1. ordered Ge0.4Si0.6 (space group P-1), Al(Si) (next to 3 Ge and 1 Si), 1 in 18: GGA-PBEsol lattice constant a 3.914 Å, lattice constant b 5.546 Å, lattice constant c 10.38 Å, mean distance from the doped site to its 4 nearest neighbours 2.443 Å, change in volume per atom 0.682 %
2. MgSiN2 (space group P3m1), C substituting for N (4-fold site), 1 in 18: GGA-PBE lattice constant a 3.107 Å, lattice constant c 5.346 Å, mean distance from the doped site to its nearest neighbour 1.728 Å, change in volume per atom 0.732 %
3. ordered Mg0.5Zn0.5O (space group R3m), F(O) (next to 3 Mg and 1 Zn), under +3% of biaxial strain in the (0001) plane ({111} on the underlying cubic axes), 12.5% F: GGA-PBE lattice constant a 3.369 Å, lattice constant c 15.91 Å, mean distance from the doped site to its 4 nearest neighbours 2.173 Å, change in volume per atom 2.092 %
4. ordered Cd0.5Hg0.5BrI (space group P-4m2), S(I), 1 in 8: PBE+D3(BJ) lattice constant a 4.273 Å, lattice constant c 11.75 Å, mean distance from the doped site to its 2 nearest neighbours 2.492 Å, change in volume per atom -2.406 %
5. InGaAl2O6 (space group Cm), P substituting for O (next to 2 Al, 1 Ga and 1 In), 1 in 18: GGA-PBEsol lattice constant a 12.74 Å, lattice constant b 3.097 Å, lattice constant c 6.009 Å, mean distance from the doped site to its 4 nearest neighbours 2.322 Å, change in volume per atom 6.154 %
6. Nb2CSn MAX phase (space group P63/mmc), Cl substituting for C, 1 in 8: r²SCAN lattice constant a 3.308 Å, lattice constant c 13.73 Å, mean distance from the doped site to its 6 nearest neighbours 2.392 Å, change in volume per atom 2.252 %
7. strontium aluminum silicide SrAl2Si2 (space group P-3m1), Pb(Al), 1 in 12: GGA-PBEsol lattice constant a 4.224 Å, lattice constant c 7.314 Å, mean distance from the doped site to its 4 nearest neighbours 2.716 Å, change in volume per atom 2.020 %
8. tantalum gold sulfide Ta5AuS (space group F-43m), Te(S), 1 in 4: GGA-PBE lattice constant a 12.74 Å, mean distance from the doped site to its 6 nearest neighbours 2.705 Å, change in volume per atom 3.154 %
9. ordered W0.25Mo0.75Se0.25Te1.75 (space group P3m1), P(Te) (site 5 of 7), 1 in 28: r2SCAN+rVV10 lattice constant a 3.505 Å, lattice constant c 27.97 Å, mean distance from the doped site to its 3 nearest neighbours 2.387 Å, change in volume per atom -0.789 %
10. α-CaAlF5 (space group C2/c): GGA-PBE lattice constant a 8.819 Å, lattice constant b 6.413 Å, lattice constant c 7.448 Å; vs measured: a = 8.712, b = 6.317, c = 7.349 Å (room-temperature structure refinement, on the paper's own axes)
11. nitratine (NaNO3) (space group R-3c), Cd(Na), 1 in 8: r²SCAN lattice constant a 5.036 Å, lattice constant c 16.45 Å, mean distance from the doped site to its 6 nearest neighbours 2.336 Å, change in volume per atom 0.097 %
12. tantalum tungsten selenide TaW3Se8 (space group Pmm2): PBE+D3(BJ) lattice constant a 3.317 Å, lattice constant b 12.67 Å, lattice constant c 5.751 Å